Simulation summary

Crystal	Symmetry	System	Functional	Remark	Result	measured
In<sub>2</sub>GaAlSb<sub>2</sub>AsP	Cm	-	r2SCAN	-	m<sub>e</sub>* 0.06 m₀	-
InSbS<sub>4</sub>	P2/m	-1.5% axial strain along [010] at fixed cross-section	HSE06+D3	-	theoretical minimum direct band gap 1.634 eV; energy relative to the unstrained structure 2.226 meV per atom; uniaxial stress (+ tensile, − compressive) -1.981 GPa	-
antiperovskite Gd<sub>3</sub>AlC	-	-3.6% equibiaxial strain in (001)	HSEsol	-	atomic volume 22.4 A^3/atom	-
Ag<sub>2</sub>CdSiO<sub>4</sub>	I-42m	-	PBEsol	without LO-TO splitting	highest phonon wavenumber at q = 0 (without LO–TO splitting) 849 cm^-1	-
Ba<sub>3</sub>Hf<sub>3</sub>Sb<sub>2</sub>P<sub>4</sub>	P-1	-	PBEsol	-	D(E) averaged from about 0.4 eV below to about 0.4 eV above E<sub>F</sub> 0.298 states/eV per atom	-
calcite-type GaBO<sub>3</sub>	-	+1.6% axial strain in the [0001] direction	PBEsol	-	atomic volume 8.7 A^3/atom	unstrained GaBO3 (R-3c): volume = 8.53 Å³/atom (100 K, diffraction)
NiAs-type PtSn	P63/mmc	-	HSE06	without LO-TO splitting	highest phonon wavenumber at q = 0 (without LO–TO splitting) 194 cm^-1	-
PbZn<sub>3</sub>SSe<sub>3</sub>	P3m1	-	HSE06	-	theoretical bandgap energy 1.36 eV	-
Hf<sub>3</sub>Pt<sub>2</sub>SSe<sub>9</sub>	P3m1	-	vdW-DF2	-	m<sub>e</sub>* 0.57 m₀	-
IrPt<sub>3</sub>Rh<sub>4</sub>	R-3m	at a pressure of 3 GPa	PBEsol	-	theoretical bandgap energy 0.00 eV	-
trigonal SnHfTe₄	P3m1, trigonal	-	LDA	-	formation energy -0.43 eV/atom	-
Ta4GeSi	I422	on the lattice of Hf4GeSi	HSE12	-	theoretical bandgap energy 0.00 eV	-
Sc<sub>2</sub>AsSe	P6<sub>3</sub>/mmc	fixed Sc<sub>2</sub>AsTe cell	PBEsol	-	phonon-limited basal-plane resistivity at 300 K 26.15 micro-ohm cm; phonon contribution to the c-axis resistivity at 300 K 115.7 micro-ohm cm; dimensionless electron–phonon coupling λ<sub>el</sub>-ph 0.314; electronic MFP λ<sub>e</sub> (T = 300 K) 5.335 nm	-
ordered GaP<sub>0.8</sub>As<sub>0.2</sub>	R3m	-	PBEsol	doubtful	m<sub>e</sub>* 0.32 m₀	-
VSiO<sub>2</sub>	R-3m	-	PBEsol	-	bulk modulus B 202 GPa	-
Rb<sub>2</sub>V<sub>2</sub>BrCl<sub>5</sub>	Amm2	-	r2SCAN	not the ground state; doubtful: the run may have ended in a false, metastable or unconverged electronic or spin state	mean bond length at the Cl site for 2-fold coordination 2.455 Å	-
monoclinic Pd₄InGaAl₄	C2/m, #12	-	rev-vdW-DF2	doubtful: it includes the strain energy of another functional's geometry	formation energy -0.60 eV/atom	-
NaCdP	F-43m	-	MACE-MPA-0 (machine-learned potential)	-	min. optical phonon freq. at Γ (imag. as negative) 149.4 cm^-1	-
ordered AlP<sub>0.25</sub>As<sub>0.75</sub>	Amm2	-	LAK	-	atomic volume 22.8 A^3/atom	-
In2AlGaSe4	I-42m	-	LDA	-	min. optical phonon freq. at Γ (imag. as negative) -43.75 cm^-1	-
Y2C electride	R-3m	+1.6% biaxial strain in the (0001) plane, other dimensions held	HSE12s	-	theoretical bandgap energy 0.00 eV	unstrained Y2C (R-3m): band gap = 0 eV (metallic, no gap)
Sr2Cu	Fm-3m	-	rev-vdW-DF2	-	atomic volume 36.0 A^3/atom	-
HfCoZn	Cmcm	-0.75% axial strain in the [100] direction	PBEsol	-	atomic volume 14.5 A^3/atom	-
ScGaO<sub>3</sub>	R32	-	DD-RSH-CAM+SOC	-	theoretical minimum direct band gap 7.114 eV	-
rhombohedral AgBa₂N	R3m, rhombohedral	-	HSE06	-	theoretical bandgap energy 0.80 eV	-
Mg2ScNbO6	C2/m	-	MACE-MPA-0 (machine-learned potential)	without LO-TO splitting	highest phonon wavenumber at q = 0 (without LO–TO splitting) 765 cm^-1	-
Ba2SiO4	Fddd	-	r2SCAN	-	ρ 4.978 g/cm3; mean NN distance 1.938 Å; unit cell dimension a 6.718 Å; lattice parameter b 10.59 Å; unit cell dimension c 13.75 Å; average distance from the Ba site to its 6 nearest neighbors 2.695 Å	Ba2SiO4 (Pnma): density = 5.4 g/cm³
tetragonal KN<sub>3</sub>	-	-3% axial strain along [100] at fixed cross-section	G0W0+BSE	-	E<sub>b</sub>^exc of the direct-exciton ground state 2.943 eV; refractive index at 589 nm including excitonic effects 1.613	-
BaRuZnGe2	I-4m2	-	PBEsol	-	theoretical bandgap energy 0.00 eV	-
CdTl4Sb4Se	R3m	-	HSE12s	-	theoretical bandgap energy 0.00 eV	-
BaSrMgMoO<sub>6</sub>	F-43m	-	HSE06	-	theoretical bandgap energy 3.44 eV	-
BiSb3P4Te4	P1	-	MACE-MPA-0+D3(BJ) (machine-learned potential)	-	modulus of rigidity (Hill average) 9.47 GPa; Young's modulus (Voigt–Reuss–Hill average) 24.83 GPa; ν<sub>VRH</sub> 0.311	-